DFT results

| compound | space group | system | theory | remark | result | measured |
|---|---|---|---|---|---|---|
| cubic titanium orthosilicate | F-43m, #216 | - | DFT-PBE | - | cell volume per atom 21 Å3/atom | - |
| GaInO3 | R-3c | - | SevenNet-l3i5 (machine-learned potential) | - | cell volume per atom 11 Å3/atom | GaInO3 (P63/mmc): volume 11.42 Å³/atom (diffraction) |
| TiAl | P-6m2 | at 8 GPa | AM05 | - | cell volume per atom 15 Å3/atom | - |
| trigonal MgZn2S2Se | P3m1, #156 | biaxial ε_∥ = +3%, (0001) plane | LAK | - | E(ε) − E(0) 16.36 meV/atom; average in-plane stress (tensile positive) 4.038 GPa | - |
| fluorite-type cobalt disilicide | Fm-3m, #225 | [111] axis strained uniaxially by +1% | PET-OMat-S (machine-learned potential) | without LO-TO splitting | highest Γ-point phonon frequency 342 cm^-1 | - |
| rock-salt TiN | Fm-3m | +1% uniaxial strain along [001] | PET-OMat-S (machine-learned potential) | - | E(ε) − E(0) 1.284 meV/atom; uniaxial stress (+ tensile, − compressive) 4.241 GPa | - |
| orthorhombic KLaTi2O6 | Amm2, #38 | - | PET-OMAD-S+D3(BJ) (machine-learned potential) | - | cell volume per atom 12 Å3/atom | - |
| trigonal LiPdGaH6 | P-31c, #163 | - | PET-MAD-S 1.6 (machine-learned potential) | - | cell volume per atom 9 Å3/atom | - |